DFT results

Q: What does DFT (PBEsol) give for PbTa3S6 (P6_3/mcm, No. 193) (remark: doubtful: it includes the strain energy of another functional's geometry)?
A: The formation energy is -1.1 eV per atom.

Task: estimate the DFT (PBEsol) result for a sheet of PtSe2 (on the lattice of HfSe2) (remark: without LO-TO splitting).
Answer: top zone-centre optical mode 231 cm-1

Q: What does PBE+D3(BJ) give for SnVS3Se (P2_1/m, No. 11) (-0.75% uniaxial strain along [001])?
A: The unit-cell parameter a is 6.381 Å, the lattice parameter b is 3.477 Å, the unit-cell parameter c is 10.98 Å, the crystal density is 4.703 g cm⁻³, the mean NN distance is 2.435 Å and the shortest center-to-vertex distance in the Sn coordination polyhedron is 2.542 Å.

Q: What does DFT (PBEsol) give for ordered NbSe0.5S0.5 (P-6m2, No. 187) (on the lattice of V2SeS)?
A: The near-Fermi-level density of states (DOS, window half-width ≈ 0.2 eV) is 0.557 states/eV per atom and the mean Fermi speed is 5.468 10⁵ m/s.

Q: What does SCAN give for AgCrSSe (R3m) (at 3 GPa)?
A: The maximum spin magnetic moment on a single atom is 2.999 μ_B.

Task: estimate the SevenNet-0 (machine-learned potential) result for B2 MnPd (Pm-3m, No. 221) (+1.5% biaxial strain in the (110) plane).
Answer: volume per atom 16 Å^3/atom
As measured, unstrained MnPd (Pm-3m) has a volume of 15.63 Å³/atom (diffraction).

Q: What does PBE+D3(BJ) give for ordered SnS1.75Te0.25 (P3m1, No. 156)?
A: The near-Fermi-level density of states (DOS, window half-width ≈ 0.4 eV) is 0.158 states/eV per atom.

Task: estimate the DFT (PBE) result for ordered Sn0.75Ge0.25 (C2/m, No. 12) (+1.5% uniaxial strain along [100]).
Answer: near-Fermi-level density of states (DOS, window half-width ≈ 0.2 eV) 0.453 states/eV per atom

Q: What does DFT (PBEsol) give for AlGaO3 (Cm, No. 8) (-2.25% biaxial strain in the (100) plane)?
A: The E(ε) − E(0) is 9.149 meV atom⁻¹ and the average of the two in-plane principal stresses (tension taken as positive) is -6.425 GPa.

Q: What does MACE-MPA-0+D3(BJ) (machine-learned potential) give for Hg2TeO3 (Pma2)?
A: The volume per atom is 21 Å^3/atom.
In the lab, it shows a volume of 19.69 Å³/atom (diffraction).

Task: estimate the PET-OMAD-S (machine-learned potential) result for SnHfSrBaO6 (Pmmm, No. 47) (-1.6% uniaxial strain along [010]).
Answer: volume per atom 14 Å^3/atom

Task: estimate the rev-vdW-DF2 result for Ge2Ga2Te5 (P-3m1) (+0.8% biaxial strain in the (0001) plane).
Answer: volume per atom 27 Å^3/atom

Task: estimate the PET-OMat-S+D3(BJ) (machine-learned potential) result for Ti2CaBaO6 (Fm-3m, No. 225) (+1.2% biaxial strain in the (001) plane).
Answer: volume per atom 12 Å^3/atom

Q: What does hybrid DFT (HSE06) give for a sheet of SnVS2Se2 (remark: doubtful)?
A: The maximum spin magnetic moment on a single atom is 1.361 μ_B.

Q: What does r2SCAN+rVV10 give for NiPS3 (C2/m, No. 12)?
A: The maximum spin magnetic moment on a single atom is 1.411 μ_B.
In the lab, it shows an ordered moment of 1.05 μB (monoclinic layered honeycomb, for Ni, quoted from earlier experiment).

Q: What does DFT (PBE) give for FeMn3Si4 (R3, No. 146) (+3% shear strain between [0001] and [11-20])?
A: The near-Fermi-level density of states (DOS, window half-width ≈ 0.2 eV) is 0.992 states/eV per atom.

Task: estimate the DFT (PBE) result for rock-salt CdTe (Fm-3m, No. 225).
Answer: formation energy -0.3 eV per atom
Measurements on CdTe (F-43m) find a formation enthalpy of -101 kJ/mol, or -0.5234 eV/atom (metal solution calorimetry).

Q: What does DFT (PBE) give for SrH2 (Pnma) (on the lattice of BaH2)?
A: The computed E_g is 3.1 eV.

Task: estimate the DFT (PBE) result for Zn5MgO6 (Cm, No. 8).
Answer: electron effective mass 0.18 m₀

Task: estimate the DFT (r2SCAN) result for a sheet of WSe2.
Answer: VBM depth below vacuum 5.3 eV

Task: estimate the rSCAN result for ordered Ge0.25Si0.75 (P3m1, No. 156).
Answer: computed minimum direct energy gap 0.995 eV

Q: What does DFT (PBEsol) give for IrCoAl2 (P4/mmm) (+1.2% uniaxial strain along [001])?
A: The mean lateral strain ε_lat is -0.340 %.

Q: What does r2SCAN+rVV10 give for WSnS4 (P3m1)?
A: The formation energy is -0.5 eV per atom.

Q: What does GW (G0W0@LDA) give for marcasite-type OsP2 (Pnnm)?
A: The computed E_g is 0.6 eV.
As measured, it has a band gap of 1.13 eV (powder, 298 K, diffuse reflectance).